DFT results

* MgZrRhIn (F-43m), neutral Mg-on-Zr antisite, 32-atom cell: r2SCAN meta-GGA (remark: doubtful: the moment doesn't fit the electron count, so bands are partly filled on this k-mesh) net spin moment of the cell 1.704 μB, largest spin moment on one atom 0.104 μB
* EuIn4, film with its surfaces parallel to the (110) planes, about 9 Å thick, with Tl for the outermost In: GGA-PBEsol (remark: doubtful) density of states within about 0.2 eV of the Fermi level 0.770 states/eV per atom, spin polarisation near the Fermi level 49.73 %
* La3CoGa3Sn2 (P-62m), (10-10) slab, 12.8 Å film: GGA-PBEsol work function 3.2 eV
* Cu4In3AlSe8 (P1): r2SCAN meta-GGA lattice constant a 5.748 Å, lattice constant b 7.049 Å, lattice constant c 10.76 Å
* Fe5GaAl4 (P4/mmm), (101) surface, 8.4 Å film: MACE-MPA-0 (machine-learned potential) surface energy 1.9 J/m²
* Cs4HF3 (Pm-3m), neutral H vacancy, 32-atom cell, from the pure elements: DFT-LDA (remark: doubtful: it includes the strain energy of another functional's geometry) formation energy 0.8 eV
* Zr3TiTe8 (R-3m): DFT-LDA (remark: doubtful) density of states within about 0.4 eV of the Fermi level 0.404 states/eV per atom
* YHf2Rh3 (P4/mmm), (1 0 1) slab, 9.2 Å film: HISS (remark: doubtful: it includes the strain energy of another functional's geometry) surface energy 2.0 J/m²
* L21 NbRu2Al: MS0 density of states within about 0.4 eV of the Fermi level 0.063 states/eV per atom
* CaMo2Ge2C (P4/mmm): DFT-LDA density of states within about 0.4 eV of the Fermi level 0.506 states/eV per atom
* SrZnOTe (Cmc21), (1 0 0) slab, 4.2 Å film: HISS calculated smallest direct gap 3.490 eV
* MgLaNiAl (Cmc21): r2SCAN meta-GGA volume 20 Å³ per atom
* LuSeH (P-6m2): HSE06 hybrid DFT calculated band gap 2.2 eV
* MgLa2Sn9 (P4/mmm), neutral Mg-on-Sn antisite (site 2 of 4), 24-atom cell, from the pure elements: HSE06 hybrid DFT (remark: doubtful: it includes the strain energy of another functional's geometry) formation energy 0.1 eV
* Hf4SnC2Bi (P-6m2), Ga substituting for Sn, 1 in 4: DFT-LDA (remark: doubtful: it includes the strain energy of another functional's geometry) substitution energy 0.1 eV
* GaSiO3 (P-31m): RPA@r²SCAN formation energy -2.5 eV per atom
* HfMnAu4 (P4/mmm), Zr substituting for Hf, 1 in 4: PET-OMat-S (machine-learned potential) substitution energy 0.0 eV
* hexagonal CrSi2, Co substituting for Si, 1 in 18: rev-vdW-DF2 (remark: doubtful: the moment doesn't fit the electron count, so bands are partly filled on this k-mesh) net spin moment of the cell 2.858 μB, largest spin moment on one atom 0.772 μB
* Ba2ZrSnO6 (Fm-3m): M06-HF calculated widest gap near the Fermi level 13.07 eV, calculated gap between filled and empty levels 13.07 eV; vs experiment: BaZr0.5Sn0.5O3 (alloy, Pm-3m): band gap 4.2 eV (UV-vis diffuse reflectance at room temperature)
* Ga3Al2P4Sb (Imm2): DFT-LDA electron effective mass 0.15 electron masses
* Zr3GeO8 (I-42m): HSE06 hybrid DFT calculated widest gap near the Fermi level 5.777 eV, calculated gap between filled and empty levels 5.777 eV
* Sc2Se (P63/mmc), (10-11) surface, 8.9 Å film: SOGGA work function 3.4 eV
* Cu3AsSe4 (P-43m), P substituting for Se, 12.5% P: DFT-LDA density of states within about 0.4 eV of the Fermi level 0.457 states/eV per atom
* Hf5Te4 (I4/m): r²SCAN+rVV10 formation energy -0.7 eV per atom